Calculated properties

| formula | case | method | volume [Å³/atom] | expt. |
|---|---|---|---|---|
| orthorhombic BaCu2Se2 | under biaxial strain of -1.2% in the (001) plane | r2SCAN | 21 | unstrained BaCu2Se2 (Pnma): volume = 21.75 Å³/atom (diffraction) |